DFT results

| formula | symmetry | case | functional | result | expt. |
|---|---|---|---|---|---|
| calcium manganite (CaMnO$_{3}$) | Pnma | - | PBE+U | a 5.398 Å; b-axis lattice constant 7.546 Å; cell length c 5.318 Å | a = 5.275, b = 7.457, c = 5.267 Å (X-ray powder diffraction, on the paper's own axes) |
| sodium peroxide (NaO) | P$\bar{6}$2m | - | AM05 | average volume per atom 13 Å³/atom | volume = 12.48 Å³/atom (diffraction) |
| Sr$_{2}$TiRuO$_{6}$ | P4/mbm | - | WC | mean density of states in a window of roughly ±0.4 eV centred on E$_{F}$ 0.295 states/eV per atom; near-E$_{F}$ spin polarization -14.95 %; largest atomic spin magnetic moment 0.797 μ_B | - |
| WSiC$_{2}$ | R3m | - | PET-MAD-S 1.6 (machine-learned potential) | min. optical phonon freq. at Γ (imag. as negative) 174.6 cm^-1 | - |
| Sn3Si5 | P-43m | - | GW (G0W0 from PBE) | calculated band gap E$_{g}$ 0.9 eV | - |
| Ta$_{3}$NbV$_{2}$N$_{6}$ | P321 | +1.6% biaxial strain in the (0001) plane | DFT-PBEsol | a 5.183 Å; cell length c 5.576 Å; crystal density 10.52 g/cc; average nearest-neighbour interatomic distance 2.066 Å; minimum first-shell coordination distance d$_{min}$ of V 2.111 Å; longest V bond length in the first coordination shell 2.123 Å | - |
| InNbC$_{2}$ | P6$_{3}$mc | - | MACE-MPA-0+D3(BJ) (machine-learned potential) | modulus of rigidity (Hill average) 37.09 GPa; VRH Young's modulus 100.5 GPa; elastic stiffness constant C$_{11}$ 183.8 GPa; elastic stiffness constant C$_{12}$ 91.53 GPa; elastic stiffness constant C$_{13}$ 79.33 GPa; elastic stiffness constant C$_{33}$ 168.1 GPa | - |
| Zr$_{6}$TiTe$_{2}$ | P$\bar{6}$2m | - | SCAN | mean density of states in a window of roughly ±0.2 eV centred on E$_{F}$ 0.812 states/eV per atom | - |
| WTiMoS6 | - | sheet, -1% uniaxial strain in its plane, at right angles to a shortest lattice vector | DFT-PBE | a 3.234 Å; b-axis lattice constant 16.70 Å; average nearest-neighbour interatomic distance 2.404 Å; height difference Δz between the highest and lowest atoms 3.202 Å; minimum first-shell coordination distance d$_{min}$ of S 2.380 Å; longest S bond length in the first coordination shell 2.492 Å | - |
| Li2SnWO6 | R3 | - | optB88-vdW | electron band mass 0.76 mₑ | - |
| Sn2AsBr | No. 38 | - | r2SCAN+rVV10 | average volume per atom 27 Å³/atom | - |
| Ta$_{2}$VC$_{3}$ | Immm | - | LDA (VWN) | mean density of states in a window of roughly ±0.2 eV centred on E$_{F}$ 0.430 states/eV per atom | - |